First-principles data

When ClHMgS (space group P6<sub>3</sub>mc) is calculated with G0W0 with the Bethe-Salpeter equation (from r2SCAN), the calculated G0W0+BSE optical gap is 5.67 eV, the lowest zero-momentum exciton energy E<sub>X</sub> (G0W0/BSE) is 5.67 eV and the calculated electron–hole binding energy counted in the optical gap E<sub>opt</sub> is 0.65 eV.
We ran r2SCAN on C<sub>6</sub>La (space group P6<sub>3</sub>/mmc) and found that its net magnetic moment μ is 0.00 μB/atom.
Experimentally, CoLaO3 (rhombohedral distorted perovskite, R-3c) has a band gap of 0.6 eV. We ran HSE06 on CoLaO<sub>3</sub> (space group Pnma) and found that its calculated band gap E<sub>g</sub> is 2.66 eV.
When LaIrSi2 (space group Cmcm) is calculated with PBE, the ΔH<sub>f</sub> is -0.94 eV per atom.
When Ni₂SnTm (space group Pnma, orthorhombic) is calculated with r2SCAN (remark: 4f moments left out), the net magnetic moment μ is 0.00 μB/atom.
We ran r2SCAN+rVV10 on F<sub>8</sub>Sc<sub>2</sub>Sn (space group Cmcm) and found that its ΔH<sub>f</sub> is -3.75 eV per atom.
We ran r2SCAN+U on Cl<sub>5</sub>K<sub>3</sub>Ni (space group P6<sub>3</sub>/mcm) (remark: the magnetic order is undecided) and found that its net magnetic moment μ is 0.22 μB/atom.
We ran PBE on AlF<sub>6</sub>KTl<sub>2</sub> (space group Fm-3m) and found that its V/N is 17.2 Å3/atom.
When Ba2OI2 (space group Ibam) is calculated with PBE, the mass density is 4.86 g cm⁻³, the energy above the convex hull of competing phases is -69 meV atom⁻¹ and the cohesive energy (E<sub>coh</sub>) is 4.13 eV per atom.
In experiments on LuN (Fm-3m), the smallest direct gap is 1.6 eV (optical interband edge). We ran HSE06 on LuN (space group Fm-3m) and found that its calculated smallest direct band-gap energy E<sub>g</sub>,dir is 1.54 eV.
We ran r2SCAN on Li2CuAuO4 (space group Fmmm) and found that its V/N is 11.3 Å3/atom.
When Rb2VF4 (space group I4/mmm) is calculated with r2SCAN+U, the V/N is 17.2 Å3/atom.
When CoFeO<sub>5</sub>V (space group C2/c) (transition: Néel) is calculated with r2SCAN+U fit to orders, Monte Carlo, the antiferromagnetic ordering temperature T_N by total-energy mapping is 217 K.
When Sr3BiN (space group Pm-3m) is calculated with r2SCAN+rVV10, the V/N is 28.1 Å3/atom.
Experimentally, AlFeNiO4 (spinel, Fd-3m) has a saturation magnetisation of 0.09 T. When AlFeNiO<sub>4</sub> (space group P4<sub>1</sub>22) is calculated with r2SCAN+U, the largest local moment is 4.01 μB, the saturation magnetization is 1.17 T and the energy by which FM order is favored over the best competing order is 3 meV per magnetic atom.
We ran r2SCAN on Al<sub>3</sub>C<sub>3</sub>Zr (space group P-6m2) and found that its largest local moment is 0.21 μB, its saturation magnetization is 0.09 T, its unsigned degree of spin polarisation at E<sub>F</sub> is 18 % and its energy by which FM order is favored over the best competing order is 0.0 meV per magnetic atom.